Within r2SCAN, PdPtCo₂ in P4/mmm is found to have a net magnetic moment of 1.20 μB per atom. A (100) slab of Cr₂Zr₃N₅ in C2/m (17.5 Å thick) was studied in r2SCAN, where its work function equals 4.19 eV. GaMg₂Ge in P2₁/m was studied in LDA, where its density of states within about 0.4 eV of the Fermi level equals 0.252 states/eV per atom. The point defect Ni_Pd (next to 2 Pd, 6 Ru and 4 Ta) in Pd₃Ru₃Ta₂ in Pmmm (1 in every 12 substituted) was studied in r2SCAN+rVV10, where its substitution energy equals 0.17 eV. Within r2SCAN, the (100) surface of BaCu2Sb2 in P4/nmm (6.9 Å film) is found to have a work function of 3.89 eV. Within optPBE-vdW, a (100) slab of Zn₆Au₂Pd in C2/m (16.7 Å thick) is found to have a density of states within about 0.2 eV of the Fermi level of 0.309 states/eV per atom. Within HSE06, a (112̄0) slab of CrMgRbBr₆ in P312 (10.0 Å thick) is found to have a mean distance to the nearest neighbour of 2.575 Å, a distance between the film's outermost nuclei of 9.965 Å and a shortest distance between two atoms of 2.389 Å. Within PBEsol, BiInAu in R3̄m (remark: without LO-TO splitting) is found to have a highest zone-center phonon frequency of 143 cm⁻¹. Within r2SCAN, Ni₇Ca₃Si₂ in R3̄m is found to have an elastic Debye temperature of 411.0 K. The (11-20) surface of La2AsSb in P63/mmc (8.8 Å film) was studied in PBEsol, where its electron affinity equals 3.14 eV. Within SevenNet-0 (machine-learned potential), FeRuCo6Ni6 in Amm2 is found to have a transverse speed of sound in a polycrystal of 2.462 km/s and an elastic Debye temperature of 370.6 K. Cu₂RuTi₃ in P4/mmm was studied in r2SCAN+D3(BJ), where its density of states within about 0.4 eV of the Fermi level equals 0.754 states/eV per atom, its spin polarisation near the Fermi level equals 0.07 % and its largest spin moment on one atom equals 0.863 μB. Within HSE06, the point defect O_N in Ta₂ZrN in P4/nmm (1 in every 8 substituted) is found to have a density of states within about 0.4 eV of the Fermi level of 0.493 states/eV per atom. The point defect N_O (site 1 of 3) in strontium gallate (SrGa₂O₄) in Ama2 (1 in every 24 substituted) was studied in r2SCAN, where its net spin moment of the cell equals 1 μB and its largest spin moment on one atom equals 0.657 μB. Rh₄Y₂MgP₃ in C222 was studied in PBEsol (remark: doubtful: it relaxed to a cell whose proportions differ from the given one's by over 8%), where its density of states within about 0.4 eV of the Fermi level equals 0.451 states/eV per atom. Within r2SCAN, the neutral point defect V_Ni (next to 3 As and 2 O) in NiAsO₂ in P1 (32-atom supercell, elemental reference states) (remark: not the ground state) is found to have a formation energy of 1.03 eV. Within r2SCAN, a (111)-oriented film of Pb₃Th (thickness: approx. 11 Å) is found to have a work function of 3.66 eV. Within r2SCAN, the point defect Li_Au (site 2 of 2) in Au₃Pd₁₂Mo in P4/mmm (1 in every 6 substituted) is found to have a density of states within about 0.4 eV of the Fermi level of 0.965 states/eV per atom. The point defect Sn_Al (12-fold site) in Al₃CoMn₂ in P4/mmm (1 in every 12 substituted) was studied in PBEsol, where its substitution energy equals 0.98 eV. Within HLE17, Nb₂Ti₃C₄ in C2/m is found to have a density of states within about 0.4 eV of the Fermi level of 0.403 states/eV per atom. Within HSE06, MgNaRbO₂ in C2/c is found to have a calculated band gap of 4.22 eV. Sn₂CdBeAs₄ in I4̄ was studied in r2SCAN, where its mean electron effective mass equals 0.05 electron masses. Within PBEsol, Au₅Ta in Amm2 is found to have a density of states within about 0.4 eV of the Fermi level of 0.495 states/eV per atom. Within MACE-MPA-0 (machine-learned potential), NaCl-type gallium(II) telluride is found to have a volume of 26.0 Å³ per atom. In experiments on GaTe (C2/m), the volume is 29.94 Å³/atom (diffraction). Within r2SCAN, a (010) slab of Pt₃La₃Ge in P1̄ (10.9 Å thick) is found to have a mean distance to the nearest neighbour of 2.810 Å, a distance between the film's outermost nuclei of 8.864 Å and a shortest distance between two atoms of 2.481 Å. Within PBEsol, Co₅Cr₃ in Cmmm is found to have a formation energy of 0.03 eV per atom. SrMg2P2 in P-3m1 was studied in PBEsol, where its calculated band gap equals 1.33 eV. Within r2SCAN, a neutral Y-on-Pt antisite in YPt2Cu in P4/mmm (32-atom cell, from the pure elements) is found to have a formation energy of 2.45 eV. A (101)-oriented film of PdTi₂ (thickness: approx. 12 Å) was studied in HISS, where its calculated band gap equals 0.00 eV. Within HSE06+D3(BJ), the point defect Zr_In in Bi2Te3-type diindium tritelluride (1 in every 14 substituted) is found to have a density of states within about 0.4 eV of the Fermi level of 0.162 states/eV per atom. The point defect C_N in ruthenium dinitride (RuN₂) in Pnnm (6.25% C doping) was studied in r2SCAN, where its lattice constant a equals 4.065 Å, its lattice constant b equals 4.884 Å, its lattice constant c equals 2.734 Å, its mean distance from the doped site to its nearest neighbour equals 1.296 Å and its change in volume per atom equals 0.704 %. La2Rh3NiAs4 in P-4m2 was studied in PBEsol, where its formation energy equals -0.95 eV per atom.